ZrNb$_{2}$C$_{2}$, thin film exposing the (100) face, film thickness ~10 Å, plane indexed on the ordered lattice, Ge replacing the outermost C atoms by r2SCAN => DOS near E$_{F}$ (about ±0.2 eV) 0.550 states/eV per atom
Mo3S2Se4, sheet by LDA (remark: doubtful) => EA 3.78 eV
Hf4CoBi2 in C2/c, Ir substituting for Co, 1 in 4 by HSE06 => substitutional energy -2.12 eV
ziesite (Cu$_{2}$V$_{2}$O$_{7}$) by r2SCAN+rVV10 (remark: not the ground state) => highest spin magnetic moment among all atomic sites 0.688 μ_B [measured: Cu2V2O7 (Fdd2): ordered moment = 0.84 μB (for Cu, 5 K, neutron powder diffraction)]